## Ti2WNb2C5 (space group R3m), neutral C vacancy (next to 6 Nb), 40-atom cell
PBEsol results
density of states within about 0.4 eV of the Fermi level: 0.327 states/eV per atom

## VNbO4 (space group Cmm2), (100) surface, 6.6 Å film
r2SCAN results
remark: doubtful: it includes the strain energy of another functional's geometry
surface energy: 0.74 J/m²

## orthorhombic TiTaW14 (space group Cmmm, No. 65), neutral He interstitial (He(i)), 32-atom cell
v2-sregTM results
density of states within about 0.4 eV of the Fermi level: 0.395 states/eV per atom

## rhombohedral MgTe (magnesium telluride) (space group R-3m, No. 166), two-dimensional (2D) nanosheet, 3 layers
GW (G0W0@r²SCAN) results
theoretical smallest direct gap: 4.287 eV
experimental value: bulk MgTe (F-43m): band gap = 3.6 eV

## WSi3O8 (space group Immm)
SOGGA results
volume: 8.7 Å³ per atom

## tetragonal Sc3Pd12Sn (space group P4/mmm, No. 123), neutral missing Sc atom (VSc) (site 2 of 2), 32-atom cell
r2SCAN results
density of states within about 0.4 eV of the Fermi level: 0.675 states/eV per atom

## tetragonal Ti4VGa3 (space group I4/mcm, No. 140), (101) surface plane, 11.0 Å film
PBEsol results
magnetic moment: 0.10 μB per atom

## hexagonal YCuAl (space group P-62m, No. 189), neutral missing Cu atom (VCu) (next to 3 Al and 6 Y), 27-atom cell, from the pure elements
r²SCAN+rVV10 results
formation energy: 1.02 eV

## Mg2Cd4S3Se3 (space group P3m1), I substituting for Se (next to 4 Cd), 1 in 12
PBEsol results
theoretical widest gap near the Fermi level: 0.863 eV
theoretical gap between filled and empty levels: 0.000 eV

## LiRhSe2 (space group P-3m1)
MS2 results
remark: doubtful
electron effective mass: 0.54 electron masses

## hexagonal Sc3GaO (space group P6_3/mmc, No. 194), In on the Ga site (InGa), 1 in 6
LDA results
remark: doubtful: it includes the strain energy of another functional's geometry
substitution energy: 0.12 eV

## Hf2Ti2GeSi7 (space group C2)
PBEsol results
density of states within about 0.4 eV of the Fermi level: 0.347 states/eV per atom

## monoclinic Na2TlAs (space group P2_1/m, No. 11)
r²SCAN+D4 results
theoretical smallest direct gap: 0.583 eV

## tetragonal ScHfIr2 (space group P4/mmm, No. 123), (110) surface plane, 6.6 Å film
PBEsol results
surface energy: 2.02 J/m²

## orthorhombic ordered In0.4Ga0.6N (space group Imm2, No. 44), neutral antisite Ga on the In sublattice (GaIn), 30-atom cell
DSH results
theoretical widest gap near the Fermi level: 2.020 eV
theoretical gap between filled and empty levels: 2.020 eV
experimental value: In0.4Ga0.6N (alloy, P63mc): band gap = 2.05 eV (film, optical transmission)

## monoclinic Ca2HfPbO6 (space group P2_1/c, No. 14), N on the O site (NO) (site 1 of 3), 1 in 24
r2SCAN results
net spin moment of the cell: 1 μB
largest spin moment on one atom: 0.740 μB

## ScAsTe (space group P4/nmm), (100) surface, 9.7 Å film
HSE06 results
theoretical band gap: 0.00 eV

## tetragonal Ru2Al3 (space group I4/mmm, No. 139), Nb on the Ru site (NbRu), 1 in 10
mBEEF results
remark: doubtful: it includes the strain energy of another functional's geometry
substitution energy: 2.11 eV

## monoclinic Ca3HfZr2N6 (space group C2/m, No. 12), (100) surface plane, 7.0 Å film
HSEsol results
ionization energy: 3.79 eV

## Zr2InAl (space group Pmmm), (110) surface, 10.0 Å film
AM05 results
density of states within about 0.2 eV of the Fermi level: 0.954 states/eV per atom

## stannite CFTS, (100) surface plane, 8.1 Å film
LDA results
remark: not the ground state
magnetic moment: 0.44 μB per atom

## Ba2PtCu (space group R3m), (11-20) surface, 8.9 Å film
HSE06 results
remark: doubtful: it includes the strain energy of another functional's geometry
surface energy: 0.51 J/m²

## Ca2Rh3AlSi4 (space group P-4m2), neutral Rh vacancy (5-fold site), 30-atom cell, from the pure elements
MACE-MPA-0 (machine-learned potential) results
formation energy: 2.12 eV

## tetragonal Sc5GeS4 (space group I4/m, No. 87), (001) surface plane, 10.4 Å film
r²SCAN-L results
theoretical band gap: 0.00 eV